{"compound": "intermetallic SrMgNi4Sn2", "space_group": "R-3m", "method": "GGA-PBEsol", "volume [Å3/atom]": 17.3}
{"compound": "intermetallic Ni5AgIn9", "space_group": "P31m", "system": "+2% equibiaxial strain in (0001)", "method": "WC", "density of electronic states g(E) within roughly 0.4 eV on either side of the Fermi level [states/eV per atom]": 0.342}
{"compound": "Cs2GeSnSrTe4", "space_group": "Cm", "method": "AM05", "conduction-band effective mass [mₑ]": 0.31}
{"compound": "ScNi2B2C", "space_group": "I4/mmm", "method": "GGA-PBEsol", "volume [Å3/atom]": 9.9}
{"compound": "HfCo2Ni2Ga3", "space_group": "P-4m2", "method": "MACE-MPA-0 (machine-learned potential)", "isotropic shear modulus μ (Hill approximation) [GPa]": 51.32, "E_VRH [GPa]": 139.2, "elastic tensor component C11 [GPa]": 245.6, "elastic tensor component C12 [GPa]": 89.70, "elastic tensor component C13 [GPa]": 150.3, "elastic tensor component C33 [GPa]": 182.2}
{"compound": "intermetallic LiZrNiIn", "space_group": "F-43m", "method": "HISS+SOC", "computed energy band gap [eV]": 0.75}
{"compound": "ordered PbGeS0.5Se1.5", "space_group": "Cmmm", "method": "revTPSS", "remark": "doubtful: it includes the strain energy of another functional's geometry", "E_form [eV/atom]": -0.33}
{"compound": "intermetallic Ba2Pt3CuSn4", "space_group": "P-4m2", "method": "PET-OMat-S (machine-learned potential)", "volume [Å3/atom]": 24.8}
{"compound": "magnesium cadmium germanide MgCdGe", "space_group": "F-43m", "method": "LDA", "E_form [eV/atom]": -0.13}
{"compound": "Br4CsF2NaV", "space_group": "I-4m2", "method": "HSE", "harmonic mean of the directional hole effective masses [mₑ]": 1.257, "maximum site-projected spin moment [Bohr magnetons]": 1.005}
{"compound": "PSiZr3", "space_group": "Cmcm", "method": "HISS", "computed energy band gap [eV]": 0.00}
{"compound": "ordered AlP0.4As0.2Sb0.4", "space_group": "Cm", "method": "HSE", "E_form [eV/atom]": -0.49}
{"compound": "intermetallic Mn2Au3", "space_group": "I4/mmm", "system": "+2% equibiaxial strain in (001)", "method": "rSCAN", "total magnetic moment per atom [μB/atom]": 1.71}
{"compound": "intermetallic FeSnPb", "space_group": "Ima2", "system": "AFM stacking of FM (100) layers", "method": "BLYP", "density of electronic states g(E) within roughly 0.4 eV on either side of the Fermi level [states/eV per atom]": 1.158, "maximum site-projected spin moment [Bohr magnetons]": 2.013}
{"compound": "potassium aluminum telluride KAlTe2", "space_group": "Cccm", "method": "HSE", "computed energy band gap [eV]": 2.42}
{"compound": "Mg4SSe3", "space_group": "Amm2", "method": "mTASK", "remark": "doubtful", "conduction-band effective mass [mₑ]": 0.41}
{"compound": "strontium tin titanium oxide SrSn3Ti4O12", "space_group": "Amm2", "method": "GGA-PBEsol", "volume [Å3/atom]": 13.0}
{"compound": "tin(IV) oxide", "space_group": "Fd-3m", "system": "-1.2% uniaxial deformation along [110]", "measured": "SnO2 (P42/mnm): band gap 3.6 eV (n-type)", "method": "HSE", "computed Eg (direct) [eV]": 3.706, "strain energy [meV/atom]": 1.205, "σ (uniaxial, tension positive) [GPa]": -1.961}
{"compound": "C17H22B10", "space_group": "P-1", "method": "HSE06+D3(BJ)", "remark": "doubtful: the cell isn't fully relaxed", "conduction-band effective mass [mₑ]": 5.38}
{"compound": "ErAl2", "space_group": "Fd-3m", "system": "+0.8% biaxial strain in the (001) plane", "measured": "unstrained ErAl2 (C15, Fd-3m): saturation moment per atom 2.53 μB", "method": "GGA-PBEsol", "total magnetic moment per atom [μB/atom]": 0.83}
{"compound": "intermetallic Zr4Ru", "space_group": "R-3m", "method": "GGA-PBEsol", "remark": "without LO-TO splitting", "ω_max(Γ) [cm^-1]": 195}
{"compound": "Zn7BeSe7Te", "space_group": "P3m1", "method": "GGA-PBEsol", "conduction-band effective mass [mₑ]": 0.10}
{"compound": "intermetallic Pt2Ga", "space_group": "P6_3/mmc", "measured": "Pt2Ga (Pmma): volume 14.67 Å³/atom (diffraction)", "method": "HSE", "volume [Å3/atom]": 15.0}
{"compound": "SSeU", "space_group": "Pnma", "system": "+0.5% uniaxial deformation along [100]", "measured": "unstrained SSeU (Pnma): saturation moment per atom 0.5 μB (magnetisation)", "method": "rVV10", "total magnetic moment per atom [μB/atom]": 0.67}
{"compound": "La2NiCuSi4", "space_group": "Amm2", "method": "GGA-PBEsol", "volume [Å3/atom]": 17.8}
{"compound": "SbSc4Te4", "space_group": "I4/m", "method": "GGA-PBEsol", "volume [Å3/atom]": 26.5}
{"compound": "cesium lithium vanadium iodide Cs2LiVI6", "space_group": "P-3m1", "system": "+2% uniaxial deformation along [0001]", "method": "MS0", "computed energy band gap [eV]": 0.00}
{"compound": "TaNb4N5", "space_group": "R-3m", "system": "at 1.5 GPa", "method": "r²SCAN", "density of electronic states g(E) within roughly 0.2 eV on either side of the Fermi level [states/eV per atom]": 0.453}
{"compound": "Sr2RhZn", "space_group": "R3m", "method": "GGA-PBEsol", "density of electronic states g(E) within roughly 0.2 eV on either side of the Fermi level [states/eV per atom]": 0.727, "mean Fermi speed [10⁵ m/s]": 4.003}
{"compound": "LaO6PtSb", "space_group": "P-31c", "method": "GGA-PBEsol", "remark": "doubtful", "harmonic mean of the directional hole effective masses [mₑ]": 2.703}
{"compound": "In4SeS4", "space_group": "C2/m", "method": "r²SCAN", "⟨dNN⟩ (In site, 6-fold coordination) [angstrom]": 2.748}
{"compound": "intermetallic TiNb2Ru4Al", "space_group": "R-3m", "system": "+1% equibiaxial strain in (0001)", "method": "GGA-PBEsol", "volume [Å3/atom]": 14.7}